| Formula | Space group | System | Theory | Remark | Result | lab value |
|---|---|---|---|---|---|---|
| WS2 (tungsten(IV) sulfide) | - | 2D sheet, in-plane εxx = εyy = -2% | WC | - | computed energy band gap 1.89 eV | - |
| Sn2GeC | P3m1, no. 156 | - | SevenNet-l3i5 (machine-learned potential) | - | formation energy per atom 0.61 eV atom⁻¹ | - |
| CuPt-type InGaP2 | - | - | PET-OMat-S+D3(BJ) (machine-learned potential) | without LO-TO splitting | highest-frequency Γ mode without LO–TO splitting 354 cm^-1 | InGaP2 (alloy, F-43m): highest zone-centre phonon 372 cm⁻¹ (infrared transmission) |
| TaCo3 | R-3m, no. 166 | +3% [0001] uniaxial strain | PBE | - | lattice parameter a 5.121 Å; lattice parameter c 19.30 Å; D_calc 12.20 g cm⁻³; average nearest-neighbor distance 2.496 Å; shortest Co–X distance (X in the first shell) 2.430 Å; distance from Co to its farthest first-shell neighbor 2.691 Å | unstrained TaCo3 (α, Cu3Au type, Pm-3m): density 12.25 g/cm³ (X-ray density, metastable phase, X-ray diffraction); unstrained TaCo3 (R-3m): a = 5.186, c = 18.87 Å (diffraction) |